Simulation summary

Measurements on ZnGeAs2 (I-42d) find a band gap of 1.15 eV. HSE03 predicts that chalcopyrite zinc germanium arsenide has a computed smallest valence-to-conduction band gap at the same k-point of 0.879 eV.

PET-OMat-S (machine-learned potential) predicts that rhombohedral Li$_4$AsCl (R$\bar{3}$m) has an average volume per atom of 19.6 A^3/atom.

SevenNet-l3i5+D3(BJ) (machine-learned potential) gives 2H-silicon carbide (started as wurtzite) a structural energy difference relative to the P3m1 form of 1.11 meV atom⁻¹.

PET-OMat-S+D3(BJ) (machine-learned potential) predicts that triclinic Al$_7$As$_3$PSb$_3$ (P1) has an elastic-constant Debye temperature T$_D$ of 344.9 K.

Stillinger-Weber (force field) gives rhombohedral Cd$_2$Zn$_3$S$_5$ (R3m) (-3% biaxial strain in the (11-20) plane) an average volume per atom of 20.9 A^3/atom.

DFT (PBEsol) predicts that Te4Se5 (P1) (P1 order with 44% unlike pairs) has a relative energy vs. the P1 ordering with 89% heteroatomic pairs of 22.37 meV atom⁻¹.

PBE+D3(BJ) predicts that monoclinic indium metaphosphate (Cc) (-0.8% biaxial strain in the (001) plane) has a computed smallest valence-to-conduction band gap at the same k-point of 4.339 eV.

r2SCAN+D3(BJ) predicts that trigonal CdHgZn$_2$S$_4$ (P3m1) (at 6 GPa) has a directional harmonic mean hole mass ⟨1/m$_h$*⟩⁻¹ of 0.426 m_0.

SevenNet-0 (machine-learned potential) gives cubic cesium thallium trichloride (Fm$\bar{3}$m) (+3% uniaxial strain along [111]) an average volume per atom of 36.4 A^3/atom.

r2SCAN meta-GGA predicts that AuInSn (Amm2) has an E$_f$ of -0.19 eV per atom.

DFT-LDA gives trigonal Zr$_2$InTe$_3$ (P$\bar{3}$m1) an E$_f$ of -0.64 eV per atom.

In experiments on unstrained Mn2P2O7 (C2/m), the volume is 11.45 Å³/atom (diffraction). DFT-LDA gives monoclinic manganese(II) pyrophosphate (P2$_1$/c) (-1.6% biaxial strain in the (001) plane) (remark: not the ground state) an average volume per atom of 10.8 A^3/atom.

DFT-LDA predicts that tetragonal SnZnS$_2$ (P4/mmm) has an E$_f$ of -0.13 eV per atom.

MACE-MPA-0 (machine-learned potential) predicts that rhombohedral Nb$_3$Mo$_3$Co$_7$ (R3m) has a lowest optical phonon frequency at Γ (imaginary shown as negative) of 79.07 cm^-1.

rVV10 gives trigonal TaSi$_3$C$_2$Ge$_2$ (P3m1) a DOS near E$_F$ (about ±0.2 eV) of 0.358 states/eV per atom.

PBE+D3(BJ) predicts that trigonal Al$_2$B$_4$N$_5$As (P3m1) has an average volume per atom of 9.6 A^3/atom.